InTlSr2Br5Cl (space group P1, no. 1) by r2SCAN -> lattice constant a 8.023 Å, lattice constant b 8.062 Å, lattice constant c 8.133 Å, density 4.035 g/cm³, mean distance to the nearest neighbour 3.033 Å
delafossite CuScO2 (space group R-3m, no. 166) by LDA -> energy of formation -2.64 eV per atom
CuPbBi (space group F-43m), at 3 GPa by LDA (remark: without LO-TO splitting) -> top optical phonon 119 cm⁻¹
GeSSe (space group Cc, no. 9) by PBEsol -> theoretical band gap 1.81 eV
ScGa2AlN4 (space group Cmmm), +3% biaxial strain in the (010) plane by HSE06 -> volume 9.9 Å³ per atom
ZrHfGe2O8 (space group Cm, no. 8) by HSE06 -> density 6.171 g/cm³, mean distance to the nearest neighbour 1.909 Å, lattice constant a 10.74 Å, lattice constant b 3.827 Å, lattice constant c 7.605 Å, β of the conventional cell 110.8 °
Zn2Au2LaB (space group P4/mmm, no. 123) by r2SCAN -> density of states within about 0.2 eV of the Fermi level 0.578 states/eV per atom, Drude plasma energy (mean over directions) 4.056 eV, Drude plasma energy (in the basal plane) 4.585 eV, Drude plasma energy (along c) 2.702 eV, resistivity times mean free path, ρλ (mean over directions) 15.20 10⁻¹⁶ Ω m², resistivity times mean free path, ρλ (in the basal plane) 11.90 10⁻¹⁶ Ω m²
CuPd2Ti (space group I4/mmm, no. 139) by rev-vdW-DF2 -> density of states within about 0.2 eV of the Fermi level 0.497 states/eV per atom, mean Fermi velocity 3.986 10⁵ m/s
SrHfO3 (space group Cmcm), +1.5% biaxial strain in the (001) plane by r2SCAN -> theoretical band gap 3.55 eV [observed: unstrained SrHfO3 (cubic perovskite, Pm-3m): band gap = 6.1 eV]
Cd2CsBO3BrCl (space group R3, no. 146) by rSCAN (remark: doubtful: it includes the strain energy of another functional's geometry) -> energy of formation -1.85 eV per atom
PdRb2O2 (space group Immm, no. 71) by r2SCAN -> volume 17.9 Å³ per atom
AgScS2 (space group P3m1, no. 156) by TPSSh -> theoretical band gap 2.30 eV
Zn2CdMgSe2S2 (space group C2, no. 5), -0.75% biaxial strain in the (001) plane by PBEsol -> volume 22.8 Å³ per atom
Pb2CaBiBr2Cl (space group P4/mmm) by r2SCAN -> volume 35.2 Å³ per atom
In3Hg2Na3Te8 (space group P-4, no. 81) by r2SCAN -> volume 37.6 Å³ per atom
Rh4Fe (space group I4/m, no. 87) by PBEsol (remark: not the ground state) -> volume 13.2 Å³ per atom
La2Cu2GeGa (space group P-6m2, no. 187) by r2SCAN -> energy of formation -0.60 eV per atom
Co2NbMg (space group P4/mmm, no. 123), on the lattice of MgNbPt2 by HSE06 -> theoretical band gap 0.00 eV
Cd2Pb2BiAs3 (space group C2), on the lattice of Cd2Sn2BiAs3 by r2SCAN -> density of states within about 0.2 eV of the Fermi level 0.055 states/eV per atom
CuMn4Zr (space group F-43m, no. 216) by PBEsol -> bulk modulus 223 GPa
HfTiSSe3 (space group P3m1, no. 156) by r2SCAN+rVV10 -> lowest optical phonon at the zone centre (negative if imaginary) 24.99 cm⁻¹
Al2InP2Sb (space group Imm2, no. 44) by rSCAN -> theoretical smallest direct gap 0.563 eV
sphalerite ZnSe by rSCAN -> volume 22.7 Å³ per atom [observed: volume = 22.76 Å³/atom (diffraction)]
VNb6 (space group C2/m, no. 12) by PBEsol -> bulk modulus 182 GPa
Bi2ScSbSe2Te4 (space group Pm, no. 6) by rVV10 -> energy of formation -0.52 eV per atom
HfSrP2O8 (space group P-3, no. 147) by HSE06 -> theoretical smallest direct gap 6.175 eV, hole mass (harmonic mean over directions) 2.015 m_e, shear modulus (Hill average) 40.27 GPa, Young's modulus (Hill average) 100.7 GPa, elastic constant C11 151.1 GPa, elastic constant C12 68.54 GPa
wurtzite CdTe, -1% uniaxial strain along [0001] by CHGNet 0.3.0 (machine-learned potential) -> volume 36.5 Å³ per atom [observed: unstrained CdTe (F-43m): volume = 34.01 Å³/atom (diffraction)]
Ba2SbBr (space group P4/mmm), on the lattice of Sr2SbBr by r2SCAN (remark: without LO-TO splitting) -> top optical phonon 155 cm⁻¹
Rb2HOBr (space group P21/m), +0.5% uniaxial strain along [001] by PBEsol -> energy relative to the unstrained cell 0.046 meV/atom, uniaxial stress, positive in tension 0.116 GPa
AuCs5S2Se (space group P4/mmm, no. 123) by PBEsol -> theoretical band gap 1.48 eV
ZrTiVN3 (space group Imm2) by HSE06 -> density of states within about 0.2 eV of the Fermi level 0.383 states/eV per atom
NbRbO3 (space group P4mm, no. 99), on the lattice of KNbO3 by PBEsol -> lowest optical phonon at the zone centre (negative if imaginary) -106.5 cm⁻¹, mean electronic relative permittivity 5.976, long-wavelength refractive index (mean over directions) 2.445, birefringence (extraordinary less ordinary index) -0.222